Q: What does MS2 give for BiHf<sub>2</sub>KO<sub>6</sub> in Amm2?
A: The theoretical smallest valence-to-conduction band gap at the same k-point is 3.933 eV.

Task: estimate the PBEsol result for monoclinic O<sub>2</sub>Zr in P2<sub>1</sub>/c (+1% [010] uniaxial strain).
Answer: theoretical smallest valence-to-conduction band gap at the same k-point 3.654 eV
Measurements on unstrained O2Zr (monoclinic, P21/c) find a smallest direct gap of 5.3 eV (electron energy loss spectroscopy).

Task: estimate the HSE06 result for a sheet of HfS<sub>4</sub>Sn.
Answer: theoretical smallest valence-to-conduction band gap at the same k-point 1.963 eV

Task: estimate the LAK result for CdHg2Zn3Te6 in Cm.
Answer: theoretical smallest valence-to-conduction band gap at the same k-point 0.900 eV

Q: What does HSE06 give for calcite-type BGaO<sub>3</sub>?
A: The theoretical smallest valence-to-conduction band gap at the same k-point is 5.733 eV.

Q: What does LDA give for ordered In<sub>0.5</sub>Ga<sub>0.25</sub>Al<sub>0.25</sub>Sb in Cm ((001) biaxial strain, ε = +1.5%) (remark: doubtful: the gap is so narrow that the bands may be crossed or inverted)?
A: The theoretical smallest valence-to-conduction band gap at the same k-point is 0.064 eV.

Q: What does PBE0 give for ordered Mg<sub>0.5</sub>Cd<sub>0.5</sub>Te in I-42d (+1% [001] uniaxial strain)?
A: The theoretical smallest valence-to-conduction band gap at the same k-point is 3.019 eV.

Task: estimate the HSE06 result for BaFH in F-43m.
Answer: theoretical smallest valence-to-conduction band gap at the same k-point 5.030 eV